Computed values

At the r2SCAN+D4 level, CsSCN in Pnma shows a C$_{33}$ of 29.5 GPa, a C$_{44}$ of 2.8 GPa and a C$_{66}$ of 3.6 GPa.
At the r2SCAN0 level, almandine (Fe$_3$Al$_2$Si$_3$O$_{12}$) shows a net magnetic moment μ of 0.2 μ_B/atom.
According to HSE06, hexagonal Mn$_3$Ge has a spin moment at the Mn site of 4.29 μB. When it is measured, the ordered moment is 2.2 μB (for Mn, give or take 0.1, at 10 K, by polarised neutron diffraction, on a single crystal).
At the r2SCANh level, Bi2Hg3S2Cl8 in C2/m (on the r2SCAN+rVV10 structure) shows a theoretical minimum direct band gap of 4.11 eV. In experiments on Bi2Hg3S2Cl8 (C2/m), the band gap is 3.26 eV (optical measurement).
According to RPBE, YAG (Y$_3$Al$_5$O$_{12}$) in No. 230 has a C$_{33}$ of 280 GPa, a C$_{44}$ of 101 GPa and a C$_{66}$ of 101 GPa. In the lab, it shows a C44 of 115 GPa (garnet, single crystal, 298 K).
According to revPBE+D3, Bi$_2$Ge$_3$O$_9$ in No. 176 has a C$_{33}$ of 74.2 GPa, a C$_{44}$ of 25.5 GPa and a C$_{66}$ of 41.2 GPa.
At the PBE+D3 level, ThCr2Si2-type BaPd2As2 in I4/mmm shows a formation enthalpy of -0.8 eV atom⁻¹.
According to BEEF-vdW, orthorhombic perovskite NaMnF$_3$ has a length of lattice vector a of 5.864 angstrom, a unit cell dimension b of 8.191 angstrom and a lattice constant c of 5.641 angstrom. Measurements on it find a = 5.747, b = 8.004, c = 5.548 Å (diffraction, on the paper's own axes).
According to LDA, alpha-As$_2$Te$_3$ has a cell volume per atom of 27 Å³/atom. Experiment gives As2Te3 (C2/m) a volume of 28.47 Å³/atom (diffraction).
At the PBE level, Ni3(BO3)2 in Pnnm shows a formation enthalpy of -1.4 eV atom⁻¹.
According to rVV10, cubic La$_2$O$_3$ has a cell volume per atom of 19 Å³/atom. In the lab, La2O3 (Ia-3) shows a volume of 18.62 Å³/atom (diffraction).
According to optB88-vdW, Cs$_2$Hg$_6$S$_7$ in No. 102 has a cell volume per atom of 28 Å³/atom. In the lab, it shows a volume of 27.62 Å³/atom (215 K, diffraction).